Computed values

CuO₄Sc₂ (I4/mmm) was studied in MACE-MPA-0 (machine-learned potential), where its C44 equals 2.32 GPa and its VRH Poisson's ratio equals 0.367.
IKNi₂O₆ (R3) was studied in PET-OMat-S (machine-learned potential) (remark: not the ground state), where its C44 equals 37.73 GPa, its VRH Poisson's ratio equals 0.314, its isotropic aggregate VP equals 5.606 km/s, its S-wave velocity of the polycrystalline material equals 2.918 km/s and its elastic Debye temperature θD equals 418.2 K.
Al₃As₂Ga₃Sb₄ (P3m1) was studied in PBEsol, where its C44 equals 28.05 GPa, its VRH Poisson's ratio equals 0.268, its empirical-model Hv equals 4.721 GPa, its isotropic aggregate VP equals 4.537 km/s, its S-wave velocity of the polycrystalline material equals 2.556 km/s and its elastic Debye temperature θD equals 282.9 K.
Within PET-OMat-S (machine-learned potential), CoNiRu₂ (P4/mmm) is found to have a C44 of 178.6 GPa, a VRH Poisson's ratio of 0.284, an isotropic aggregate VP of 6.061 km/s, a S-wave velocity of the polycrystalline material of 3.330 km/s and an elastic Debye temperature θD of 479.3 K.
Within r2SCAN, Ge₄Rh (P3₁21) is found to have a C44 of 60.42 GPa, a VRH Poisson's ratio of 0.285, an isotropic aggregate VP of 4.927 km/s, a S-wave velocity of the polycrystalline material of 2.700 km/s and an elastic Debye temperature θD of 345.5 K. Measurements on Ge4Rh (P3121) find a Debye temperature of 340 K (polycrystal, calorimetric, low-temperature specific heat).
Au₃Ta (P6̄m2) was studied in PET-OMat-S (machine-learned potential), where its C44 equals 36.26 GPa, its VRH Poisson's ratio equals 0.406, its isotropic aggregate VP equals 3.254 km/s, its S-wave velocity of the polycrystalline material equals 1.298 km/s and its elastic Debye temperature θD equals 166.8 K.
Within MACE-MPA-0 (machine-learned potential), Fe₅Si₇ (I4mm) is found to have a C44 of 90.10 GPa, a VRH Poisson's ratio of 0.264, an isotropic aggregate VP of 7.060 km/s, a S-wave velocity of the polycrystalline material of 3.999 km/s and an elastic Debye temperature θD of 567.1 K.
Within SevenNet-0 (machine-learned potential), Bi₂PdZr₆ (P6̄2m) is found to have a C44 of 15.16 GPa, a VRH Poisson's ratio of 0.442, an isotropic aggregate VP of 3.602 km/s, a S-wave velocity of the polycrystalline material of 1.165 km/s and an elastic Debye temperature θD of 138.7 K.